Formula, Space group, System, Theory, Remark, Calculated band gap [eV], experiment
cubic mercuric telluride, "F-43m, no. 216", under uniaxial strain of +3% in the [111] direction, WC, -, 0.00, "unstrained HgTe (zincblende, F-43m): band gap 0.0 eV (298 K, zero-gap, direct)"
rhombohedral FeRu2In intermetallic, "R-3m, no. 166", -, DFT-HSE06, -, 0.00, -
cubic TaNb6Ag intermetallic, "Pm-3, no. 200", -, DFT-HSE06, -, 0.00, -
lucabindiite (KAs4O6Cl), -, -, r2SCAN0, -, 5.71, -
tetragonal zinc cadmium mercury selenide Zn2CdHgSe4, "I-42m, no. 121", -, PBEsol+U, -, 0.30, -
monoclinic Mo1 S2 Se2 W1, "Cm, no. 8", -, HSE06+D3(BJ), -, 1.24, "Mo1 S2 Se2 W1 (alloy, P63/mmc): optical gap 1.74 eV (nanostructure, UV-Vis absorbance)"
tetragonal strontium ruthenium copper silicide Sr2RuCuSi2, "P-4m2, no. 115", -, mBEEF, -, 0.00, -
rhombohedral cadmium mercury zinc sulfide Cd2Hg2ZnS5, "R3m, no. 160", -, r2SCAN+D3(BJ)-ATM+SOC, -, 0.59, -
trigonal platinum monogermanide, "P3m1, no. 156", with the lattice vectors of SnGe, vdW-DF3-opt1, -, 0.00, "unstrained PtGe (phase not stated): band gap 0 eV (a metal, no gap)"
Ca4PNBr2, P2/m, -, r2SCAN+SOC, -, 1.70, -
NbWMoMn, Imm2, -, DFT-HSE06, -, 0.00, -
Sc3Sb2Te, P-3m1, -, DFT (LDA), -, 0.00, -
tetragonal Cu3Al intermetallic, "I4/mmm, no. 139", -, HISS, -, 0.00, -
rhombohedral CoPdNi2 intermetallic, "R3m, no. 160", -, HISS, doubtful: the cell isn't fully relaxed, 0.00, -
hexagonal zirconium cobalt silicide ZrCo3Si2, "P6/mmm, no. 191", -, BEEF-vdW, -, 0.00, -
hexagonal scandium iridium boride ScIr3B2, "P6/mmm, no. 191", -, HSE03, -, 0.00, -